BiSbSe3 [R3m] by LDA => atomic volume 26.8 Å3/atom
YNi2Si2 [I4/mmm] by PBE => atomic volume 15.1 Å3/atom; vs lab value: volume 14.97 Å³/atom (diffraction)
Si8C5Ge3 [Pm], at 10 GPa by r2SCAN => atomic volume 12.6 Å3/atom
MgZn2O3 [Imm2], +3% biaxial strain in the (001) plane by rigid-ion Morse (force field) => atomic volume 11.9 Å3/atom
SnGe2Si3N8 [Pm], +1.2% biaxial strain in the (001) plane by PBEsol => atomic volume 12.1 Å3/atom
Ir7Pt [Cmmm] by PET-OMAD-S (machine-learned potential) => atomic volume 14.1 Å3/atom
CrNbC2 [R-3m] by PBE => atomic volume 10.0 Å3/atom
InGaS2 [P-6m2] by LDA => atomic volume 22.7 Å3/atom
SnSi2CGe2 [P3m1] by r2SCAN => atomic volume 19.5 Å3/atom
o-hafnium dioxide [Pca21] by PBE => atomic volume 11.2 Å3/atom; vs lab value: HfO2 (P21/c): volume 11.53 Å³/atom (diffraction)
Hf2TiSiO8 [I-4m2] by r2SCAN => atomic volume 11.4 Å3/atom
GeSiO4 [P-421m], +1.5% uniaxial strain along [001] by LAK => atomic volume 8.7 Å3/atom